Computed values

MACE-MPA-0 (machine-learned potential) predicts that La4PdCuO8 (C2/m, #12) (remark: without LO-TO splitting) has a top zone-centre optical mode of 759 cm-1. revPBE gives NaZn2 (P6/mmm) (remark: without LO-TO splitting) a top zone-centre optical mode of 246 cm-1. r2SCAN gives a 2D sheet of H2FeO2 (in-plane ε_xx = ε_yy = -1%) (remark: without LO-TO splitting) a top zone-centre optical mode of 3835 cm-1. SevenNet-l3i5+D3(BJ) (machine-learned potential) gives AlGa4PAs4 (Cm, #8) (remark: without LO-TO splitting) a top zone-centre optical mode of 360 cm-1. r2SCAN gives a 2D sheet of NbWTe4 (remark: without LO-TO splitting) a top zone-centre optical mode of 264 cm-1. Stillinger-Weber (force field) predicts that Zn2SeTe (P3m1) (+1.5% shear strain between [1-100] and [0001]) (remark: without LO-TO splitting) has a top zone-centre optical mode of 315 cm-1. PBE gives fluorite-type cobalt disilicide (remark: without LO-TO splitting) a top zone-centre optical mode of 332 cm-1. SCAN gives CeTe (Fm-3m) (remark: doubtful: the cell isn't fully relaxed; without LO-TO splitting) a top zone-centre optical mode of 159 cm-1. PET-OMat-S (machine-learned potential) predicts that a 2D sheet of WSeTe (in-plane ε_xx = ε_yy = +1%) (remark: without LO-TO splitting) has a top zone-centre optical mode of 272 cm-1. In experiments on NbC (Fm-3m) at ambient pressure, the zone-centre TO phonon is 17 THz, or 567 cm⁻¹ (zone-centre optical mode, TO and LO not distinguished). RPBE gives rock-salt NbC (Fm-3m) (at 1.5 GPa) (remark: without LO-TO splitting) a top zone-centre optical mode of 517 cm-1. PBE predicts that K2PdAs2 (Cmcm, #63) (remark: without LO-TO splitting) has a top zone-centre optical mode of 276 cm-1. r2SCAN gives NaMgAs (P4/nmm) (remark: without LO-TO splitting) a top zone-centre optical mode of 316 cm-1. MACE-MPA-0 (machine-learned potential) predicts that Pb3CdSn2Te6 (Amm2, #38) (remark: without LO-TO splitting) has a top zone-centre optical mode of 105 cm-1. MACE-MPA-0 (machine-learned potential) gives Pb2FeSnO6 (P4/mmm, #123) (remark: without LO-TO splitting) a top zone-centre optical mode of 666 cm-1. MACE-MPA-0 (machine-learned potential) predicts that NaCl-type hafnium carbide (at p = 15 GPa) (remark: without LO-TO splitting) has a top zone-centre optical mode of 436 cm-1. Experimentally, Li2O (antifluorite, Fm-3m) has a highest zone-centre phonon of 520 cm⁻¹ (powder, Raman spectroscopy). PBE predicts that lithium oxide (Li2O) (Pn-3m, #224) (remark: without LO-TO splitting) has a top zone-centre optical mode of 735 cm-1. PET-OMat-S (machine-learned potential) predicts that antiperovskite Y3InC (remark: without LO-TO splitting) has a top zone-centre optical mode of 317 cm-1. PBEsol predicts that InAl3N4 (P3m1, #156) (-2.4% [0001] uniaxial strain) (remark: without LO-TO splitting) has a top zone-centre optical mode of 820 cm-1. When YTiO3 (Pnma) is measured, the highest zone-centre phonon is 650 cm⁻¹ (single crystal, 80 K, polarized Raman scattering). LDA predicts that YTiO3 (R3c, #161) (remark: without LO-TO splitting) has a top zone-centre optical mode of 582 cm-1. Experiment gives unstrained Lu2O3 (Ia-3) a highest zone-centre phonon of 612 cm⁻¹ (Raman). PBEsol gives hexagonal lutetium oxide (+1.5% (0001) biaxial strain) (remark: without LO-TO splitting) a top zone-centre optical mode of 511 cm-1. PET-OMat-S (machine-learned potential) predicts that a 2D sheet of vanadium disulfide (VS2) (remark: without LO-TO splitting) has a top zone-centre optical mode of 429 cm-1. PET-OMat-S (machine-learned potential) predicts that a 2D sheet of titanium diselenide (TiSe2) (remark: without LO-TO splitting) has a top zone-centre optical mode of 300 cm-1. EAM (force field) predicts that Co6PtPd (P4/mmm, #123) (remark: without LO-TO splitting) has a top zone-centre optical mode of 278 cm-1. PBEsol predicts that CsP4F13 (I-4, #82) (lattice fixed to that of CsAs4F13) (remark: without LO-TO splitting) has a top zone-centre optical mode of 817 cm-1.